Simulation summary

Compound; Space group; System; Functional; Result; experiment
triclinic In7PAs4Sb2; P1, #1; -; rMS-RPBEl; computed ε(lowest unoccupied) − ε(highest occupied) 0.000 eV; -
chalcopyrite AgAlS2; I-42d; -; GGA-PBEsol; "computed largest spacing between adjacent energy levels near the Fermi level 1.832 eV; computed ε(lowest unoccupied) − ε(highest occupied) 1.832 eV"; band gap 3.13 eV (chalcopyrite)
monoclinic PtSnS2Te2; Pm, #6; -; MACE-MPA-0+D3(BJ) (machine-learned potential); ΔHf -0.33 eV per atom; -
monoclinic BiAu4Na2Rb6Sb3; Cm, #8; -; r²SCAN; "directionally averaged hole effective mass (harmonic mean) 1.424 m0; ΔE_mix vs. Pm Rb3NaAu2Sb2 and Pm Rb3NaAu2Bi2 1.618 meV/atom"; -
chalcopyrite InAgS2; I-42d, #122; substitutional lead on the indium site (Pb(In)), 1 out of 8; r²SCAN; "computed largest spacing between adjacent energy levels near the Fermi level 0.629 eV; computed ε(lowest unoccupied) − ε(highest occupied) 0.000 eV"; undoped InAgS2 (I-42d): band gap 1.87 eV (300 K)
cubic InZnRhZr (110); F-43m, #216; t_film = 9.1 Å; GGA-PBEsol; E_surf 1.55 J/m2; -
monoclinic PtSn2S6; C2/m, #12; free-standing 2D crystal, 2-layer stack; r2SCAN+D3(BJ); cleaving energy 0.33 J/m2; -
cubic Sc6Mg2CO; Fm-3m, #225; substitutional zinc on the magnesium site (Zn(Mg)), 1 out of 6; r²SCAN; density of states within about 0.4 eV of the Fermi energy 0.760 states/eV per atom; -
cubic Ga4Rh4ZrHf3Mg4; P-43m, #215; -; MS0; cell volume per atom 16.6 Å³/atom; -
PtHf3S8; -; free-standing 2D crystal; r²SCAN; "a-axis lattice constant 3.625 Å; unit-cell edge length b 12.26 Å; thickness d from the bottommost to the topmost atom 3.011 Å"; -
tetragonal BiZn2Y5; I4/mcm, #140; substitutional indium on the zinc site (In(Zn)), 1 out of 8; r²SCAN; "a-axis lattice constant 8.176 Å; cell parameter along the c axis 12.98 Å; mean distance between the dopant and its 9 nearest neighbours 3.149 Å; per-atom volume change ΔV/V0 1.087 %"; -
monoclinic Zn4Ba3Ge2 (110); C2/m, #12; t_film = 8.2 Å; r2SCAN+SOC; work function 3.05 eV; -
α-GeTe; -; substitutional silver on the germanium site (Ag(Ge)), 1 out of 16; r²SCAN; "a-axis lattice constant 4.157 Å; cell parameter along the c axis 11.17 Å; mean distance between the dopant and its 6 nearest neighbours 3.072 Å; per-atom volume change ΔV/V0 -0.558 %"; -
rhombohedral Al2GaSc2N5; R3m, #160; substitutional mercury on the aluminum site (Hg(Al)) (site 2 of 2), 1 out of 8; r²SCAN; substitution energy 8.04 eV; -
monoclinic ordered CdS0.5Te0.5; Cm, #8; -; HSE; computed band gap 0.82 eV; -
trigonal GaSc2F9; P-3m1, #164; -; LDA; K0 118 GPa; -